KPaAs2 (space group R-3m) | r²SCAN | bulk modulus 43 GPa
In8Bi7Sb (space group F-43m) | r2SCAN+rVV10, harmonic | lowest optical phonon at Γ (negative if imaginary) by r2SCAN 20 cm⁻¹ | highest phonon at Γ without the LO shift by r2SCAN 162 cm⁻¹ | lowest phonon among the waves that double the cell (negative if imaginary) by r2SCAN 20 cm⁻¹ | most imaginary phonon (negative, or 0 if there is none) by r2SCAN 0 cm⁻¹ | top of the phonon spectrum by r2SCAN 166 cm⁻¹ | mean phonon frequency by r2SCAN 97 cm⁻¹
ThSi (thorium monosilicide) (space group Cmcm), non-spin-polarized | r²SCAN | formation energy -0.70 eV per atom; vs experimental value: ThSi (Pnma): formation enthalpy = -126 kJ/mol, or -0.653 eV/atom (298 K)
LiBeN (space group P2_1/c) | r²SCAN | volume 8.4 Å³ per atom; vs experimental value: volume = 8.58 Å³/atom (diffraction)
KNbS2 (space group P6_3/mmc) | r2SCAN+rVV10 | volume 19.9 Å³ per atom; vs experimental value: volume = 19.65 Å³/atom (diffraction)
yttrium aluminum garnet (Y3Al5O12) | HSE06 | calculated least direct gap 6.26 eV; vs experimental value: optical gap = 6.4 eV (garnet, single crystal)
spinel cadmium manganite, (001) surface plane | r²SCAN | ionization energy 4.81 eV
Sr2Pb2CuFeO6 (space group Pnc2) | HSE06 | largest atomic moment 3.92 μB | magnetisation 0.00 T | lead of parallel spins over the best other order -192 meV per magnetic atom